First-principles data

[HSE] W2Se7 in P3m1: theoretical E_g = 1.45 eV
[DD-r2SCANH with spin-orbit coupling] In2BeS4 in I-4: theoretical E_g = 3.39 eV
[r²SCAN] CoFe2Ti3As3 in Amm2: net magnetization = 0.00 μ_B/atom
[r²SCAN] HfSiS in P4/nmm, without spin polarization: shear modulus of elasticity = 99 GPa, Young's modulus E = 240 GPa
[HSEsol] TlMgKAs2 in I-4m2: theoretical E_g = 0.15 eV
[r²SCAN] IrThH3 in P-6m2: cell volume per atom = 12.5 Å^3/atom
[r²SCAN] AlHf3N in Cmcm: density = 11.52 g cm⁻³, energy above the convex hull of competing phases = -35 meV per atom, E_coh = 6.54 eV/atom, total DOS at the Fermi energy = 0.46 per eV per atom; vs measured: AlHf3N (phase not stated): density = 11.2 g/cm³ (ceramic)
[r2SCAN+U] NaFe2F7 in C2/c: theoretical smallest direct band-gap energy E_g,dir = 4.01 eV
[r²SCAN] In3Ni2Lu12 in I4/mmm: E_f = -0.34 eV/atom
[r²SCAN] NaRu(PO4)2 in C2/m: maximum magnetic moment on an individual atom = 1.46 μB, saturation magnetization = 0.00 T, E(lowest non-FM order) − E(FM) = -59 meV per magnetic atom
[r²SCAN] FeHf2Si2 in P4/mbm: maximum magnetic moment on an individual atom = 2.33 μB, saturation magnetization = 0.00 T, abs(P(E_F)) = 0.0 %, E(lowest non-FM order) − E(FM) = -45 meV per magnetic atom
[rev-vdW-DF2] Cu3Te in R-3m: net magnetization = 0.00 μ_B/atom
[DD-r2SCANH with spin-orbit coupling] SrBaNF in R3m: theoretical E_g = 3.11 eV
[r2SCAN+rVV10] PtLi2Sb2 in I41/amd: E_f = -0.61 eV/atom
[r2SCANh] Mg4Nb2O9 in P-3c1: theoretical E_g = 5.08 eV
[r2SCAN+U+rVV10] PdNiCs2Cl6 in Fm-3m: E_f = -1.43 eV/atom
[r2SCAN+rVV10] 1T-FeI2: cell volume per atom = 31.5 Å^3/atom
[r²SCAN] FeNiCa2O4 in I4/mmm: density = 4.63 g cm⁻³, energy above the convex hull of competing phases = 80 meV per atom, E_coh = 5.34 eV/atom
[r²SCAN] Ba2Sn in P63/mmc: net magnetization = 0.00 μ_B/atom
[r2SCAN+U] Ni2CaO4 in I41/a: maximum magnetic moment on an individual atom = 0.99 μB, saturation magnetization = 0.00 T, E(lowest non-FM order) − E(FM) = -0.6 meV per magnetic atom
[PBE0] Li2CO3 in Cmc21: E_f = -1.95 eV/atom; vs measured: Li2CO3 (C2/c): formation enthalpy = -1200 kJ/mol (thermochemical compilation)
[GGA-PBEsol] MgLiFrI4 in I222, compare: mixture: V_PBEsol = 44.42 Å^3/atom, E_form at the PBEsol level = -1.214 eV/atom
[GGA-PBE] SnBaAs2 in I-42d, without spin polarization: E_f = -0.59 eV/atom
[r²SCAN] BeTiP2O8 in C2: shear modulus of elasticity = 25.8 GPa, Young's modulus E = 44 GPa
[r²SCAN] Fe5Mn3As4 in P4mm: density = 7.13 g cm⁻³, energy above the convex hull of competing phases = 23 meV per atom, E_coh = 3.93 eV/atom, total DOS at the Fermi energy = 0.41 per eV per atom
[r2SCAN+U] TiScMnO4 in C2/m: maximum magnetic moment on an individual atom = 4.07 μB, saturation magnetization = 0.00 T, E(lowest non-FM order) − E(FM) = -17 meV per magnetic atom
[GGA-PBE] VAg3S4 in P-43m: net magnetization = 0.00 μ_B/atom
[r²SCAN] Zr5Pt3 in P63/mcm: density = 10.86 g cm⁻³, energy above the convex hull of competing phases = 16 meV per atom, E_coh = 6.59 eV/atom, total DOS at the Fermi energy = 0.97 per eV per atom
[r2SCAN+rVV10] Be2KF5 in C2: shear modulus of elasticity = 18 GPa, Young's modulus E = 43 GPa
[r²SCAN] La6Pd7Bi6 in C222: E_f = -1.02 eV/atom
[GGA-PBE] calcite-type GaBO3: B_0 = 184 GPa
[r2SCAN+U] double perovskite MoFeSr2O6 in I4/m: E_f = -2.55 eV/atom